DFT results

AuAg3Se2 [#155] by r²SCAN → crystal density 7.306 g/cc, average nearest-neighbor distance 2.483 Å, cell length a 7.843 Å, unit-cell edge length c 8.683 Å, average distance from the Se site to its 4 nearest neighbors 2.515 Å; vs experiment: AuAg3Se2 (fischesserite, I4132): density = 9.05 g/cm³ (calculated from X-ray cell)
ordered GaI0.5Cl0.5Br2 [#1] by r²SCAN+D3(BJ) → crystal density 4.479 g/cc, average nearest-neighbor distance 2.508 Å, cell length a 6.354 Å, lattice parameter b 6.468 Å, unit-cell edge length c 6.720 Å, average distance from the Ga site to its 6 nearest neighbors 2.552 Å
CdAg2GeTe4 [#121] by r²SCAN → crystal density 5.863 g/cc, average nearest-neighbor distance 2.693 Å, cell length a 6.361 Å, unit-cell edge length c 12.76 Å, average distance from the Ge site to its 4 nearest neighbors 2.626 Å
Pt2VS5Se [#156] by r²SCAN+D3(BJ) → crystal density 6.598 g/cc, average nearest-neighbor distance 2.395 Å, cell length a 3.494 Å, unit-cell edge length c 16.20 Å, average distance from the V site to its 6 nearest neighbors 2.462 Å
Mg5HgCdS7 [#160] by r²SCAN → crystal density 3.321 g/cc, average nearest-neighbor distance 2.464 Å, cell length a 4.055 Å, unit-cell edge length c 69.41 Å, average distance from the Mg site to its 4 nearest neighbors 2.462 Å
PdTi2 [#129] by r²SCAN → crystal density 6.886 g/cc, average nearest-neighbor distance 2.680 Å, cell length a 3.192 Å, unit-cell edge length c 9.569 Å, average distance from the Ti site to its 8 nearest neighbors 2.785 Å
AlInBSb3 [#156] by r²SCAN → crystal density 5.217 g/cc, average nearest-neighbor distance 2.521 Å, cell length a 4.232 Å, unit-cell edge length c 10.63 Å, average first-shell bond length around the Sb site 2.618 Å
CuWNi2 [#123] by r²SCAN → crystal density 12.56 g/cc, average nearest-neighbor distance 2.507 Å, cell length a 2.663 Å, unit-cell edge length c 6.801 Å, average distance from the Ni site to its 14 nearest neighbors 2.697 Å
K2CuGaF6 [C2/m] by r²SCAN → crystal density 3.003 g/cc, average nearest-neighbor distance 1.979 Å, cell length a 7.107 Å, lattice parameter b 9.931 Å, unit-cell edge length c 6.029 Å, angle β between the conventional lattice vectors a and c 122.2 °
RuMgSi2O6 [#12] by GGA-PBEsol → crystal density 4.405 g/cc, average nearest-neighbor distance 1.755 Å, cell length a 9.904 Å, lattice parameter b 4.902 Å, unit-cell edge length c 4.617 Å, angle β between the conventional lattice vectors a and c 111.0 °
Cu3Au-type InNi3, +2% [110] uniaxial strain by r²SCAN → crystal density 9.474 g/cc, average nearest-neighbor distance 2.612 Å, shortest bond length from Ni to its first coordination sphere 2.612 Å, largest Ni–ligand distance in the first coordination shell 2.668 Å, average transverse strain -0.606 %
BiPbCsBr6 [#149] by r²SCAN → crystal density 4.222 g/cc, average nearest-neighbor distance 2.985 Å, cell length a 7.668 Å, unit-cell edge length c 7.943 Å, average distance from the Br site to its 2 nearest neighbors 2.961 Å
AlGa2BSb4 [#156] by r²SCAN → crystal density 5.248 g/cc, average nearest-neighbor distance 2.519 Å, cell length a 4.174 Å, unit-cell edge length c 13.93 Å, average first-shell bond length around the Sb site 2.569 Å
ordered Mg0.25Cd0.75O [#115] by r²SCAN → crystal density 5.814 g/cc, average nearest-neighbor distance 2.123 Å, cell length a 3.478 Å, unit-cell edge length c 10.05 Å, average distance from the Cd site to its 4 nearest neighbors 2.201 Å
Ga2Te3 [#11] by r²SCAN → crystal density 5.434 g/cc, average nearest-neighbor distance 2.622 Å, cell length a 7.693 Å, lattice parameter b 4.033 Å, unit-cell edge length c 10.35 Å, angle β between the conventional lattice vectors a and c 96.32 °; vs experiment: Ga2Te3 (zinc blende, F-43m): density = 5.57 g/cm³
ordered Sr0.5Ca0.5Mg2AlSn [#38] by r²SCAN → crystal density 3.301 g/cc, average nearest-neighbor distance 2.906 Å, cell length a 6.492 Å, lattice parameter b 6.498 Å, unit-cell edge length c 12.31 Å, average distance from the Al site to its 5 nearest neighbors 2.812 Å
Pd3Sn [Pmmn] by r²SCAN → crystal density 11.36 g/cc, average nearest-neighbor distance 2.788 Å, cell length a 4.626 Å, lattice parameter b 5.757 Å, unit-cell edge length c 4.807 Å, average distance from the Pd site to its 12 nearest neighbors 2.832 Å
AlPS4 [#16] by r²SCAN+D3(BJ) → crystal density 2.058 g/cc, average nearest-neighbor distance 2.084 Å, cell length a 5.620 Å, lattice parameter b 5.623 Å, minimum nearest-neighbour distance for Al 2.240 Å; vs experiment: a = 5.61, b = 5.67, c = 9.05 Å (diffraction, on the paper's own axes)
AlPt2Ta [#123] by r²SCAN → crystal density 16.32 g/cc, average nearest-neighbor distance 2.685 Å, cell length a 2.881 Å, unit-cell edge length c 7.334 Å, average distance from the Pt site to its 13 nearest neighbors 2.830 Å
AgTi3 [#223], biaxially strained by -3% in the (001) plane by r²SCAN → crystal density 6.488 g/cc, average nearest-neighbor distance 2.573 Å, shortest bond length from Ti to its first coordination sphere 2.447 Å, largest Ti–ligand distance in the first coordination shell 3.162 Å, ε_zz (z normal to the (001) plane) 2.211 %
Rh3Pt [#65] by r²SCAN → crystal density 14.77 g/cc, average nearest-neighbor distance 2.715 Å, cell length a 5.429 Å, lattice parameter b 7.679 Å, unit-cell edge length c 2.718 Å, average distance from the Rh site to its 12 nearest neighbors 2.716 Å
Hf3SiC [Pm-3m] by GGA-PBEsol → crystal density 11.41 g/cc, average nearest-neighbor distance 2.369 Å, cell length a 4.375 Å, average distance from the Hf site to its 2 nearest neighbors 2.188 Å
ordered AuPSe1.5S0.5 [#1] by r²SCAN+D3(BJ) → crystal density 6.506 g/cc, average nearest-neighbor distance 2.195 Å, cell length a 5.673 Å, lattice parameter b 5.674 Å, unit-cell edge length c 6.265 Å, average nearest-neighbor distance for sulfur atoms 2.117 Å
ordered Ag3AuTe1.5Se0.5 [#146] by r²SCAN → crystal density 8.411 g/cc, average nearest-neighbor distance 2.697 Å, cell length a 7.647 Å, unit-cell edge length c 17.58 Å, mean nearest-neighbour (NN) distance of selenium for a coordination number of 7 2.840 Å, mean nearest-neighbour (NN) distance of tellurium for a coordination number of 7 2.901 Å